{"compound": "Bi2Pr", "space_group": "P21/c", "method": "r2SCAN+rVV10", "cell volume per atom [Å^3/atom]": 32.1}
{"compound": "YHfTaB6", "space_group": "P6mm", "system": "(0001) surface", "method": "DFT-r2SCAN", "surface energy per unit area [J m⁻²]": 2.74}
{"compound": "MgKBr3", "space_group": "R-3", "method": "r2SCAN+rVV10", "density [g/cm³]": 3.24, "energy relative to competing phases [meV/atom]": 53, "cohesive energy per atom [eV per atom]": 3.22}
{"compound": "Ti2Cu7NaSe8", "space_group": "P-4m2", "system": "temperature: 300, bands: hse06, carriers: electrons, doping: 19", "method": "AMSET without the carriers' screening of phonons (r2SCAN's bands fitted to HSE06's, with spin-orbit coupling)", "electron mobility at 300 K (AMSET) [cm² V⁻¹ s⁻¹]": 13, "μ_e (AMSET, 300 K, second-best axis) [cm² V⁻¹ s⁻¹]": 13, "relative contribution of polar optical phonons to electron scattering in the pure crystal at 300 K [%]": 76, "polar optical phonon scattering rate of electrons in the pure crystal at 300 K [per ps]": 35.2, "electron mobility at n = 10¹⁹ cm⁻³ and 300 K (AMSET) [cm² V⁻¹ s⁻¹]": 6, "electrical conductivity at an electron concentration of 10¹⁹ cm⁻³ and 300 K (AMSET) [S/cm]": 10}
{"compound": "MnY2Te7", "space_group": "Cmcm", "method": "r2SCAN+rVV10", "enthalpy of formation [eV per atom]": -0.97}
{"compound": "ScAgTe2", "space_group": "R-3m", "method": "r2SCAN+rVV10", "enthalpy of formation [eV per atom]": -0.87}
{"compound": "BiCu2O4", "space_group": "Imma", "method": "r2SCAN+U", "shear modulus μ [GPa]": 39, "E [GPa]": 105}
{"compound": "GaPtMg2", "space_group": "F-43m", "system": "(210) facet", "method": "DFT-r2SCAN", "remark": "perhaps lowered by a distortion", "surface energy per unit area [J m⁻²]": 0.75}
{"compound": "AlOF", "space_group": "Pmn21", "method": "DFT-r2SCAN", "bulk modulus B_0 [GPa]": 154}
{"compound": "PdCuO2", "space_group": "Pmna", "system": "temperature: 300", "method": "Boltzmann equation in PET-MAD, on a structure that the potential relaxed and DFT didn't", "directionally averaged lattice contribution to the thermal conductivity at 300 K (MLFF + BTE) [W/m·K]": 35.61, "lattice thermal conductivity (LTC) along the highest-LTC direction, MLFF-based BTE, 300 K [W/m·K]": 37.78, "Boltzmann-transport lattice thermal conductivity κ_l along the poorest-conducting direction at 300 K from a machine-learned force field [W/m·K]": 32.05, "max-to-min anisotropy ratio of the phonon thermal conductivity at 300 K from BTE calculations with a machine-learned force field": 1.18, "κ_L,avg (300 K, isotopically pure, BTE, MLIP) [W/m·K]": 37.17, "mode-averaged relative phonon linewidth ⟨Γ/ω⟩ (MLFF + BTE, 300 K) [%]": 0.90}
{"compound": "ZnMoO4", "space_group": "C2/m", "method": "DFT-r2SCAN", "calculated band gap E_g [eV]": 3.83, "observed": "ZnMoO4 (P2/c): optical gap 3.17 eV (at an unstated temperature, by optical absorption, on a powder of microcrystals)"}
{"compound": "Li3Nb4Ru3RhSi4", "space_group": "P-43m", "system": "temperature: 300", "method": "Boltzmann equation in PET-MAD, on a structure that the potential relaxed and DFT didn't", "directionally averaged lattice contribution to the thermal conductivity at 300 K (MLFF + BTE) [W/m·K]": 12.65, "lattice thermal conductivity (LTC) along the highest-LTC direction, MLFF-based BTE, 300 K [W/m·K]": 12.65, "Boltzmann-transport lattice thermal conductivity κ_l along the poorest-conducting direction at 300 K from a machine-learned force field [W/m·K]": 12.65, "max-to-min anisotropy ratio of the phonon thermal conductivity at 300 K from BTE calculations with a machine-learned force field": 1.00, "κ_L,avg (300 K, isotopically pure, BTE, MLIP) [W/m·K]": 12.85, "mode-averaged relative phonon linewidth ⟨Γ/ω⟩ (MLFF + BTE, 300 K) [%]": 0.65}